Compound; Symmetry; Case; Theory; Remark; Result; expt.
ordered In0.5Al0.5Bi; No. 115; -; DFT (LDA); without LO-TO splitting; top optical phonon 300 cm⁻¹; -
CuAu-ordered Al0.5Ga0.5N; -; -; optPBE-vdW; -; volume 11.3 Å³ per atom; -
GaSbSSe3; No. 1; -; DFT-PBEsol; -; "density 4.705 g/cm³; mean distance to the nearest neighbour 2.368 Å; lattice constant a 5.551 Å; lattice constant b 5.651 Å; lattice constant c 6.450 Å; mean distance from the Sb site to its 4 nearest neighbours 2.493 Å"; -
TaCuGe2; No. 129; -; TM; doubtful: the cell isn't fully relaxed; volume 14.8 Å³ per atom; -
RbLiCdSe2; I-4m2; -; PET-OMAD-S (machine-learned potential); -; volume 26.1 Å³ per atom; -
BaSr2InO; No. 123; -; SCAN+rVV10; -; theoretical band gap 0.00 eV; -
Ga3AlBSb5; No. 44; -; DFT (LDA); -; volume 25.6 Å³ per atom; -
ordered Mg0.75Hg0.25O; No. 156; -; DFT-PBEsol; doubtful: the gap is so narrow that the bands may be inverted; mean electron mass 0.20 electron masses; -
As2Se3; P-3m1; -; r2SCAN+D3(BJ); -; energy of formation -0.09 eV per atom; As2Se3 (phase not stated): formation enthalpy = -102.6 kJ/mol, or -0.2127 eV/atom
Ga2AlP2As; No. 156; -; PET-MAD-S 1.6 (machine-learned potential); -; "shear modulus (Hill average) 45.30 GPa; Young's modulus (Hill average) 112.9 GPa; elastic constant C11 143.2 GPa; elastic constant C12 43.66 GPa; elastic constant C13 34.70 GPa; elastic constant C33 154.4 GPa"; -
Li3Zn; No. 139; -; optB88-vdW; without LO-TO splitting; top optical phonon 429 cm⁻¹; -
Mo3WIr2Ni2; No. 42; -; DFT (LDA); doubtful: it includes the strain energy of another functional's geometry; energy of formation -0.15 eV per atom; -
K2In2Si3GeO12; No. 1; -; r2SCAN+D3(BJ); doubtful; hole mass (harmonic mean over directions) 3.311 m_e; -
Hf3TiCN3; No. 221; -; DFT-PBEsol; -; volume 11.2 Å³ per atom; -
gallium(III) oxide; No. 160; -; TM; doubtful: the cell isn't fully relaxed; volume 10.4 Å³ per atom; Ga2O3 (C2/m): volume = 10.44 Å³/atom (273 K, diffraction)
ordered Hg0.5Zn0.5Se; No. 160; -; hybrid DFT (HSE06); -; theoretical band gap 0.74 eV; -
KNa2H3; No. 71; -; MACE-MPA-0 (machine-learned potential); -; bulk modulus 19 GPa; -
wurtzite cadmium telluride; -; -0.75% biaxial strain in the (11-20) plane; MS1; -; volume 34.8 Å³ per atom; unstrained CdTe (F-43m): volume = 34.01 Å³/atom (diffraction)
chalcopyrite magnesium germanium phosphide; -; +0.8% uniaxial strain along [001]; DFT-PBEsol; -; theoretical band gap 1.35 eV; unstrained MgGeP2 (sphalerite, F-43m): band gap = 2.0 eV
AgInSn; No. 46; -; DFT-PBEsol; -; energy of formation -0.05 eV per atom; -
indium(III) oxide; No. 60; +4.5% biaxial strain in the (001) plane, other dimensions held; DFT-PBEsol; -; theoretical smallest direct gap 0.442 eV; unstrained In2O3 (cubic bixbyite, Ia-3): band gap = 2.7 eV (single crystal, photoemission)
LuScS2Cl2; No. 25; -; r2SCAN+D3(BJ); -; "lattice constant a 3.766 Å; lattice constant b 5.173 Å; lattice constant c 7.420 Å; density 4.077 g/cm³; mean distance to the nearest neighbour 2.564 Å; mean distance from Cl to its 2 nearest neighbours 2.548 Å"; -
TiFeCoGa; No. 216; -; vdW-DF2; -; energy of formation -0.39 eV per atom; -
K2CaTiS4; No. 10; -; DFT (r2SCAN); -; mean electron mass 0.82 electron masses; -